DFT results

Sn3CGe2 in I-4m2, +0.75% biaxial strain in the (001) plane; PBEsol+D3; average DOS within approximately ±0.2 eV of the Fermi level: 0.189 states/eV per atom
Li₆SbBi in R3̄m, +1% biaxial strain in the (0001) plane; HSE06@PBE; theoretical Eg: 0.94 eV
Ni₃Co₅SiGe₃ in P3m1, at 4 GPa; DFT (PBEsol); net magnetic moment μ: 0.10 μ_B/atom
anatase-type zirconium(IV) oxide, +3% uniaxial strain along [001], other dimensions held; DFT-LDA; theoretical Eg: 3.93 eV [lab value: unstrained ZrO2 (P21/c): band gap = 5.5 eV]
LaYMn2O6 in P-3m1; DFT (PBEsol); formation enthalpy: -2.61 eV per atom
Ni₂CdCl₆, two-dimensional structure, on the lattice of MnNi2Cl6; DFT (PBEsol); max. atomic spin moment ms: 1.446 μ_B
AuNaO in Cmme; DFT (PBEsol); ΘD (elastic): 123.5 K
NbInSr₂O₆ in Fm3̄m; DFT-LDA; formation enthalpy: -3.02 eV per atom
AlGaIn₂O₆ in R3, at 4 GPa; PBE+D3; hole effective mass (harmonic mean over directions): 1.961 m_e
Li3CrFe2O6 in C2/m; PBE+U; net magnetic moment μ: 0.00 μ_B/atom
Se₃MoO₁₂ in P4; r2SCAN meta-GGA (remark: doubtful: the gap is so narrow that the bands may be inverted); hole effective mass (harmonic mean over directions): 1.197 m_e
aluminium nitride (AlN); DFT (PBE); volume: 10.7 Å³/atom [lab value: volume = 10.43 Å³/atom (diffraction)]
ordered ZnS₀.₅Te₀.₅ in R3m, +1.6% biaxial strain in the (0001) plane, other dimensions held; PBE+D3; theoretical Eg: 0.29 eV [lab value: unstrained ZnS0.5Te0.5 (alloy): band gap = 2.36 eV]
bcc elemental lithium; DFT (PBEsol); average DOS within approximately ±0.2 eV of the Fermi level: 0.480 states/eV per atom; mean carrier speed at the Fermi energy: 8.385 10⁵ m/s; Voigt–Reuss–Hill shear modulus: 4.31 GPa; aggregate Young's modulus Y (VRH): 11.69 GPa; second-order elastic constant C11: 14.61 GPa; second-order elastic constant C12: 13.11 GPa [lab value: shear modulus = 4.24 GPa, Young's modulus = 11.5 GPa (bcc), C11 = 13.5 GPa (bcc, 298 K), C12 = 11.44 GPa (bcc, single crystal, 298 K)]
2H-SiC in P63mc, +1.6% biaxial strain in the (10-10) plane; DFT (PBE); me*: 0.37 m_e [lab value: unstrained SiC (alpha, wurtzite, P63mc): electron mass = 0.6 m_e (300 K)]
orthorhombic silicon(IV) sulfide; PBE+D3(BJ); lattice constant a: 5.391 Å; lattice parameter b: 9.544 Å; cell length c: 5.520 Å; density: 2.156 g/cm^3; average distance from each atom to its closest neighbor: 2.140 Å; minimum Si–neighbor distance d_min: 2.140 Å [lab value: a = 5.564 Å (structure determination, on the paper's own axes), density = 2020 kg/m³ (298 K)]